Simulation summary

crystal; space group; system; theory; remark; result; lab value
MnAu4; I4/m; -; HSE06 hybrid DFT; -; calculated electronic band gap 0.0 eV; -
CsPSSe2; Immm; -; DFT (PBEsol); -; V/N 32 A^3/atom; -
B3PAsSb; Cm; +1.6% uniaxial strain along [100], other dimensions held; DFT (PBEsol); -; "strain energy 3.517 meV atom⁻¹; uniaxial tensile stress (negative in compression) 4.986 GPa"; -
V7Cu; Im-3m; -; DFT (PBEsol); -; "lowest zone-centre optic mode frequency (negative when imaginary) 130.6 1/cm; λ 0.768; conduction-electron mean free path at 300 K 2.260 nm"; -
ZrGeO4; Cmmm; -; HSE06 hybrid DFT; -; calculated electronic band gap 3.1 eV; -
sudovikovite (PtSe2); -; +0.5% uniaxial strain along [11-20]; rVV10; -; lowest zone-centre optic mode frequency (negative when imaginary) 149.7 1/cm; -
Cd2MnS3; P63mc; -; r2SCAN+rVV10; not the ground state; "direction-averaged hole mass mh (harmonic mean) 0.579 mₑ; maximum site-projected spin moment 4.419 μ_B"; -
SrMgO2; R-3m; -; rigid-ion Morse (force field); -; V/N 13 A^3/atom; -
Sr2IrNiO6; I4/m; -; optB86b-vdW; -; "density of electronic states g(E) within roughly 0.2 eV on either side of the Fermi level 0.413 states/eV per atom; spin polarization near EF 28.47 %; maximum site-projected spin moment 1.638 μ_B"; -
Al6WO12; R-3; at 2 GPa; DFT (PBEsol); -; V/N 9 A^3/atom; -
NaAg2AlCl6; R3; -; HSE06 hybrid DFT; -; enthalpy of formation -1.3 eV/atom; -
ordered Mg0.5Cd0.25Hg0.25Se; Pm; +1.5% biaxial strain in the (100) plane; r2SCAN meta-GGA; -; "a-axis lattice constant 7.256 Å; lattice parameter b 4.502 Å; cell length c 7.486 Å; mass per unit volume 4.791 g/cm³; average nearest-neighbor distance 2.610 Å; smallest first-neighbour distance of mercury 2.647 Å"; -
GeO2; I41/amd; -; DFT (PBEsol); without LO-TO splitting; highest phonon wavenumber at q = 0 (without LO–TO splitting) 796 1/cm; GeO2 (rutile-type, P42/mnm): highest zone-centre phonon 873 cm⁻¹ (300 K, micro-Raman spectroscopy)
MoSe2; R-3m; -; rVV10; -; lowest zone-centre optic mode frequency (negative when imaginary) 145.5 1/cm; -
TiMoSi3C5; P3m1; +1% biaxial strain in the (0001) plane; vdW-DF3-opt2; -; V/N 12 A^3/atom; -
LaAg4Zn2; I4/mmm; on the lattice of LaAg4Al2; DFT (PBEsol); -; density of electronic states g(E) within roughly 0.2 eV on either side of the Fermi level 0.475 states/eV per atom; -